DFT results

crystal & space group & system & lab value & method & remark & result \\
\hline
trigonal In$_{2}$NAs & P3m1 & ε$_{biax}$ = -1% in the (10-10) plane & - & DFT (PBEsol) & - & mean atomic volume 21.1 Å³/atom \\
InTe & R3m & - & InTe (Fm-3m): volume 29.22 Å³/atom (diffraction) & optB88-vdW & - & mean atomic volume 37.7 Å³/atom \\
tetragonal ZrPCl & P-4m2 & pressure: 0.5 GPa & - & DFT-LDA & - & mean atomic volume 20.2 Å³/atom \\
rutile ferrous fluoride & P4$_{2}$/mnm & strained +3.38% in shear between [110] and [001] & - & HSE06 hybrid DFT & doubtful: the step to a band edge, which was taken from another method's bands, may not hold here & calculated VBM–CBM gap 3.56 eV \\
Cd5Zn3SSe7 & R3m & - & - & Stillinger-Weber (force field) & - & elastic stiffness c44 25.90 GPa \\
orthorhombic GeSnS$_{2}$ & Pma2 & - & - & rev-vdW-DF2 & - & mean atomic volume 23.6 Å³/atom \\
α-SnWO$_{4}$ & - & - & band gap 1.7 eV (α, orthorhombic) & PBE0@PBE & - & calculated VBM–CBM gap 2.46 eV \\
hexagonal titanium & P6/mmm & under uniaxial strain of +1% in the [11-20] direction & - & GFN1-xTB (tight binding) & without LO-TO splitting & highest optical phonon frequency at Γ 279 cm^-1 \\
monoclinic Al$_{3}$ScN$_{4}$ & Cm & - & - & r2SCAN meta-GGA & - & CBM effective mass 0.33 m0 \\
trigonal Zn$_{3}$CdS$_{4}$ & P3m1 & - & Cd0.25Zn0.75S (alloy, P63mc): band gap 3.2 eV (film, optical absorption) & TPSS & - & calculated VBM–CBM gap 1.83 eV \\
cubic FeMn$_{2}$Ta$_{3}$C & Fd-3m & - & - & DFT (PBE) & - & enthalpy of formation -0.34 eV/atom \\
tetragonal MnLiSb$_{2}$ & P4/nmm & in the MgMnSb$_{2}$ lattice & - & AM05 & - & largest atomic spin magnetic moment 3.414 Bohr magnetons \\
HfZr3O8 & P-4m2 & -3% biaxial strain in the (001) plane & - & DFT (PBEsol) & - & CBM effective mass 0.89 m0 \\
In2GaAl3P6 & P3m1 & - & - & GFN1-xTB (tight binding) & - & mean atomic volume 23.1 Å³/atom \\
TiNbO4 & Imm2 & - & - & revPBE & - & electronic density of states near the Fermi level (within about 0.2 eV) 0.566 states/eV per atom; spin polarization around the Fermi energy 63.62 %; largest atomic spin magnetic moment 0.416 Bohr magnetons \\
monoclinic NbY & Cm & under uniaxial strain of -1% in the [100] direction & - & DFT (PBE) & - & mean atomic volume 24.6 Å³/atom \\
CdHgS2 & P-4m2 & - & - & r2SCANh & - & calculated VBM–CBM gap 1.23 eV \\
NbMoS4 & Pm & - & - & PBE+D3(BJ) & - & mean atomic volume 17.6 Å³/atom \\
Pb5In3 & P3m1 & - & - & PET-OMat-S (machine-learned potential) & without LO-TO splitting & highest optical phonon frequency at Γ 88 cm^-1 \\
cubic FeTiSr$_{2}$O$_{6}$ & Fm-3m & - & - & r2SCAN meta-GGA & doubtful: the run may have ended in a false, metastable or unconverged electronic or spin state & electronic density of states near the Fermi level (within about 0.2 eV) 0.403 states/eV per atom; spin polarization around the Fermi energy -44.52 %; largest atomic spin magnetic moment 2.208 Bohr magnetons \\
orthorhombic Al$_{3}$PAs$_{2}$ & Imm2 & under uniaxial strain of +2% in the [100] direction & - & GW (G₀W₀@PBE) & - & calculated VBM–CBM gap 2.04 eV \\
orthorhombic ZnCd$_{2}$Te$_{3}$ & Imm2 & - & - & PET-OMAD-S+D3(BJ) (machine-learned potential) & - & mean atomic volume 30.8 Å³/atom \\
Mn2GeMoO7 & Cm & - & - & DFT (PBEsol) & - & enthalpy of formation -1.74 eV/atom \\
orthorhombic Na$_{3}$SbAs$_{2}$Cl$_{2}$ & Fmm2 & - & - & DFT (PBEsol) & - & mean atomic volume 23.6 Å³/atom \\
orthorhombic AgCuAu$_{2}$Na$_{12}$O$_{8}$ & Amm2 & ε$_{biax}$ = -3% in the (001) plane & - & PET-OMat-S (machine-learned potential) & - & strain energy per atom 10.15 meV/atom; average in-plane normal stress (+ tensile, − compressive) -3.132 GPa \\
monoclinic Sn$_{5}$MgO$_{6}$ & Pm & pressure: 7.5 GPa & - & r2SCAN+D3(BJ) & - & mean atomic volume 15.4 Å³/atom \\
CuMnO2 & P-1 & at 4.5 GPa & - & r2SCAN+rVV10 & - & net spin moment 0.00 μ_B/atom \\
orthorhombic chromium niobate & Pmn2$_{1}$ & - & - & PET-OMat-S (machine-learned potential) & - & wavenumber of the lowest-lying optical phonon at the Brillouin zone centre (negative if imaginary) 47.71 cm^-1 \\
orthorhombic CsGeBrI$_{2}$ & Pmm2 & - & - & PET-MAD-S 1.6 (machine-learned potential) & - & mean atomic volume 41.8 Å³/atom \\
tetragonal NbRuSr$_{2}$O$_{6}$ & I4/m & ε$_{biax}$ = +1.6% in the (001) plane & - & DFT (PBEsol) & - & net spin moment 0.10 μ_B/atom \\
kochkarite (Bi$_{4}$PbTe$_{7}$) & - & ε$_{biax}$ = -1.5% in the (0001) plane & - & PBE+D3(BJ) & - & harmonic mean of the directional hole effective masses 0.068 m0; strain energy per atom 3.131 meV/atom; average in-plane normal stress (+ tensile, − compressive) -0.995 GPa \\
tetragonal Pb$_{4}$Pt & P4/nbm & pressure: 6 GPa & - & DFT (PBEsol) & doubtful: the k-mesh, or the interpolation on it, may be too coarse & electronic density of states near the Fermi level (within about 0.2 eV) 0.465 states/eV per atom \\